Calculated properties

[the RPA on formation and cohesion (on PBEsol's orbitals)] Pd2Ga in Pnma: ACFDT-RPA formation energy = -0.69 eV atom⁻¹, RPA cohesive energy = 3.93 eV atom⁻¹ [observed: formation enthalpy -193 kJ/mol, or -0.667 eV per atom (give or take 0.021, by high-temperature direct synthesis calorimetry)]
[the RPA on formation and cohesion (on PBEsol's orbitals)] LiCo2Ge4 in R-3m (remark: from ferromagnetic hcp Co): ACFDT-RPA formation energy = -0.11 eV atom⁻¹
[the RPA on formation and cohesion (on PBEsol's orbitals)] Sc2PtSi in Amm2: ACFDT-RPA formation energy = -1.03 eV atom⁻¹
[the RPA on formation and cohesion (on PBEsol's orbitals)] cubic antiperovskite Mg3SbN: ACFDT-RPA formation energy = -0.76 eV atom⁻¹, RPA cohesive energy = 3.09 eV atom⁻¹
[the RPA on formation and cohesion (on PBEsol's orbitals)] MgCoGe in Pnma (remark: from ferromagnetic hcp Co): ACFDT-RPA formation energy = -0.27 eV atom⁻¹
[the RPA on formation and cohesion (on PBEsol's orbitals)] LaAuGe in I41md: ACFDT-RPA formation energy = -0.83 eV atom⁻¹
[the RPA on formation and cohesion (on PBEsol's orbitals)] BeSiP2 in I-42d: ACFDT-RPA formation energy = -0.48 eV atom⁻¹, RPA cohesive energy = 4.04 eV atom⁻¹
[the RPA on formation and cohesion (on PBE's orbitals)] wurtzite gallium(III) arsenide: ACFDT-RPA formation energy = -0.41 eV atom⁻¹, RPA cohesive energy = 3.16 eV atom⁻¹ [observed: GaAs (F-43m): formation enthalpy -71 kJ/mol (298 K), cohesive energy 154.7 kcal/mol]
[the RPA on formation and cohesion (on PBE's orbitals)] Sc2NH3 in P-3m1: ACFDT-RPA formation energy = -1.00 eV atom⁻¹, RPA cohesive energy = 4.20 eV atom⁻¹
[the RPA on formation and cohesion (on PBEsol's orbitals)] LaNi2Ga2 in I4/mmm: ACFDT-RPA formation energy = -0.54 eV atom⁻¹
[the RPA on formation and cohesion (on PBEsol's orbitals)] MgCoSi in Pnma (remark: from ferromagnetic hcp Co): ACFDT-RPA formation energy = -0.33 eV atom⁻¹
[the RPA on formation and cohesion (on PBEsol's orbitals)] half-Heusler yttrium palladium bismuthide: ACFDT-RPA formation energy = -1.09 eV atom⁻¹, RPA cohesive energy = 4.44 eV atom⁻¹